Simulation summary

Formula & Space group & System & Method & Remark & Result & experiment \\
\hline
wurtzite CdSe & P63mc & - & DFT (PBE) & - & bulk modulus 45 GPa & bulk modulus = 53.2 GPa (ultrasonics) \\
Pd$_3$P$_2$S$_8$ & #164 & -0.5% biaxial strain in the (0001) plane & PBE+D3(BJ) & - & lowest optical phonon at the zone centre (negative if imaginary) 79.03 cm⁻¹; mean electronic relative permittivity 7.296; long-wavelength refractive index (mean over directions) 2.701 & - \\
CdHgS2 & P3m1 & - & PET-OMat-S (machine-learned potential) & - & bulk modulus 51 GPa & - \\
cobalt nickel silicide (CoNi$_2$Si$_6$) & #139 & - & DFT (PBEsol) & doubtful: it includes the strain energy of another functional's geometry & energy of formation -0.52 eV per atom & - \\
AuBiAsF & P3m1 & - & PBE+D3(BJ) & - & theoretical band gap 0.00 eV & - \\
Ti-Zn compound TiZn & #187 & - & DFT (PBEsol) & - & energy of formation -0.04 eV per atom & - \\
ordered Sn$_{0.125}$Si$_{0.875}$C & #6 & - & TPSS & - & mean electron mass 0.34 electron masses & - \\
niobium nitride (NbN) & #186 & - & DFT-LDA & - & density of states within about 0.2 eV of the Fermi level 0.299 states/eV per atom; mean Fermi velocity 3.214 10⁵ m/s & - \\
ordered Mo$_{0.75}$W$_{0.25}$Se$_2$ & #44 & - & PBE+D3(BJ) & - & hole mass (harmonic mean over directions) 0.926 m_e & - \\
Pt-Ni compound PtNi$_5$ & #65 & +2% uniaxial strain along [001] & WC & - & net moment 0.60 μB per atom & - \\
lithium scandium oxide (LiScO$_2$) & #194 & - & vdW-DF-C09 & - & mean electron mass 0.56 electron masses & - \\
La5Sb3 & P63/mcm & - & DFT (PBE) & - & volume 33.0 Å³ per atom & - \\
CuZr2 & C2/m & -1.2% biaxial strain in the (010) plane & EAM (force field) & - & volume 19.4 Å³ per atom & unstrained CuZr2 (I4/mmm): volume = 19.33 Å³/atom (diffraction) \\
Hg$_2$Mg$_2$S$_3$Se & #156 & - & PET-OMAD-S (machine-learned potential) & - & elastic constant C44 12.38 GPa; Poisson's ratio (Hill average) 0.378; longitudinal speed of sound in a polycrystal 3.733 km/s; transverse speed of sound in a polycrystal 1.654 km/s; elastic Debye temperature 190.7 K & - \\
hafnium zirconium selenide (HfZr$_2$Se$_6$) & #12 & +1.6% uniaxial strain along [100] & PBE+D3(BJ) & - & volume 24.6 Å³ per atom & - \\
ordered Ga$_{0.2}$Al$_{0.8}$P & #44 & -0.5% uniaxial strain along [010] & GFN1-xTB (tight binding) & - & energy relative to the unstrained cell 0.169 meV/atom; uniaxial stress, positive in tension -0.517 GPa & - \\